| crystal | space group | system | method | result | measured |
|---|---|---|---|---|---|
| HfFe6Ge6-type LuMn6Sn6 | - | magnetic moments reversed on every other (10-11) plane | DFT-PBE | density 8.495 g/cm³; mean distance to the nearest neighbour 2.793 Å | - |
| α-Sr2CrO4 | - | - | DFT-PBE | density 5.252 g/cm³; mean distance to the nearest neighbour 2.102 Å; lattice constant a 3.806 Å; lattice constant c 12.71 Å; mean distance from the Cr site to its 6 nearest neighbours 1.933 Å | a = 3.819, c = 12.505 Å (powder XRD) |
| YBa2NbO6 | P4/mmm | - | DFT-PBEsol | density 6.085 g/cm³; mean distance to the nearest neighbour 2.211 Å; lattice constant a 4.229 Å; lattice constant c 8.430 Å; mean distance from the Y site to its 6 nearest neighbours 2.177 Å | YBa2NbO6 (Fm-3m): density 6.11 g/cm³ |
| WZrS4 | C2, #5 | - | DFT-PBE | density 3.748 g/cm³; mean distance to the nearest neighbour 2.312 Å; lattice constant a 11.94 Å; lattice constant b 11.77 Å; lattice constant c 11.74 Å; β of the conventional cell 120.0 ° | - |